Calculated properties

Compound, Symmetry, Case, Functional, Remark, Result, lab value
W4Se5Te3, P3m1, +1% [1-100] uniaxial strain, rVV10, -, calculated band gap E_g 0.42 eV, -
YPtAuAg, I-4m2, +1% uniaxial strain along [001], PET-OMat-S (machine-learned potential), -, cell volume per atom 19.1 Å³/atom, -
Ge2TeSe6, C2/m, in the Sn2TeSe6 lattice, r2SCAN+rVV10, without LO-TO splitting, highest Γ-point phonon frequency 254 cm-1, -
Cu2Al2SeS3, C2, -, DFT-PBEsol, -, cell volume per atom 18.8 Å³/atom, -
SrMg, Pm-3m, -, r2SCAN+D3(BJ)+SOC, -, electronic density of states near the Fermi level (within about 0.2 eV) 0.866 states/eV per atom; average v_F 5.180 10⁵ m/s, -
BaSrCuAs2, Cmc21, +4.5% [001]/[010] shear strain, DFT (LDA), -, electronic density of states near the Fermi level (within about 0.2 eV) 0.591 states/eV per atom; E_strain 3.243 meV atom⁻¹; τ 0.897 GPa, -
Cs2CaCl4, I4/mmm, -, r2SCAN+D3(BJ), -, calculated band gap E_g 5.86 eV, -
La6CuAuGa4, I4/mmm, -, DFT-r2SCAN, -, electronic density of states near the Fermi level (within about 0.4 eV) 0.778 states/eV per atom; ω_max(Γ) of the simulation cell 149.3 cm-1; mixing energy relative to La3AuGa2 and La3CuGa2 in the P4/mmm structure 2.738 meV atom⁻¹, -
ScV2Ga4, I4/mmm, -, SG4, -, formation energy -0.49 eV/atom, -
TiNi2P2, I4/mmm, -, DFT (LDA), -, cell volume per atom 11.8 Å³/atom, -
BaSnHgO2Cl2, Cm, -, DFT-r2SCAN, -, Debye temperature derived from elastic moduli 189.5 K, -
BaAgSeF, P4/nmm, +1% [100] uniaxial strain, DFT-PBEsol, without LO-TO splitting, highest Γ-point phonon frequency 261 cm-1, -
stannite Cu2ZnGeSe4, I-42m, +1% biaxial strain in the (001) plane, HISS, -, calculated band gap E_g 1.38 eV, "unstrained Cu2ZnGeSe4 (I-4): band gap 1.38 eV (powder, diffuse reflectance)"
CsCdInBr2Cl4, C2, -, HSE06+BSE, -, binding energy of the first direct exciton 1.333 eV; first bright exciton energy E_X 3.459 eV; refractive index at λ = 589 nm from the Bethe–Salpeter equation 1.891, -
InAl5P4As2, P3m1, -, PET-MAD-S 1.6 (machine-learned potential), without LO-TO splitting, highest Γ-point phonon frequency 465 cm-1, -
SrIrSi, P4/nmm, -, DFT-HSE06, -, elastic tensor component C33 25.24 GPa; elastic tensor component C44 23.67 GPa; polycrystalline Poisson's ratio ν (Hill average) 0.164; longitudinal sound speed in the polycrystalline material 3.647 km/s; polycrystalline transverse sound velocity 2.312 km/s; Debye temperature derived from elastic moduli 260.9 K, -
NiAl2S4, C2/m, in the NiGa2S4 lattice, DFT (LDA), -, largest local magnetic moment (spin contribution) 1.083 Bohr magnetons, -
Hg2Cu3S5, R3m, -, PET-OMat-S (machine-learned potential), -, arithmetic mean of the Voigt and Reuss shear moduli 13.97 GPa; isotropic Young's modulus in the Voigt–Reuss–Hill (VRH) scheme 39.16 GPa; elastic tensor component C11 80.30 GPa; elastic tensor component C12 54.86 GPa; elastic tensor component C13 55.20 GPa; elastic tensor component C33 114.5 GPa, -
RbAuSe2O8, P-1, -, DFT-r2SCAN, doubtful, electron effective mass 3.48 m_0, -
CoB, Cmcm, -, DFT-r2SCAN, without LO-TO splitting, highest Γ-point phonon frequency 711 cm-1, -
NbTaV, Imma, -, r2SCAN+D3(BJ)-ATM, -, cell volume per atom 16.8 Å³/atom, -
Sn2C3, I-4m2, -, DFT (LDA), doubtful: the gap is so narrow that the bands may be crossed or inverted, calculated band gap E_g 0.10 eV, -
ScRuPtSn, I-4m2, -, PET-MAD-S 1.6 (machine-learned potential), -, arithmetic mean of the Voigt and Reuss shear moduli 71.47 GPa; isotropic Young's modulus in the Voigt–Reuss–Hill (VRH) scheme 186.7 GPa; elastic tensor component C11 231.1 GPa; elastic tensor component C12 117.4 GPa; elastic tensor component C13 130.2 GPa; elastic tensor component C33 228.8 GPa, -
CuNbVO6, P1, -, RPA@r2SCAN, doubtful: it includes the strain energy of another functional's geometry, formation energy -2.08 eV/atom, -
GeSiO4, Cmmm, -, DFT-PBEsol, without LO-TO splitting, highest Γ-point phonon frequency 872 cm-1, -
SrCaAuAs, F-43m, -, DFT (LDA), without LO-TO splitting, highest Γ-point phonon frequency 166 cm-1, -
SnPb3STe3, Pmm2, -, MACE-MPA-0 (machine-learned potential), -, cell volume per atom 33.5 Å³/atom, -
MnCu4In, F-43m, +1% uniaxial strain along [110], PET-OMat-S (machine-learned potential), -, lowest zone-centre optic mode frequency (negative when imaginary) 62.91 cm-1, -
YZrAg4, Cmmm, -, DFT-r2SCAN, -, cell volume per atom 20.0 Å³/atom, -
VGa, Cmcm, -, r2SCAN+rVV10, -, electronic density of states near the Fermi level (within about 0.2 eV) 0.455 states/eV per atom; average v_F 3.184 10⁵ m/s, -
calcium stannate, Imma, -, MACE-MPA-0+D3(BJ) (machine-learned potential), -, formation energy -2.51 eV/atom, -
MgZnSc4O8, R3m, in the MgZnGa4O8 lattice, SCAN+rVV10, -, calculated band gap E_g 4.34 eV, -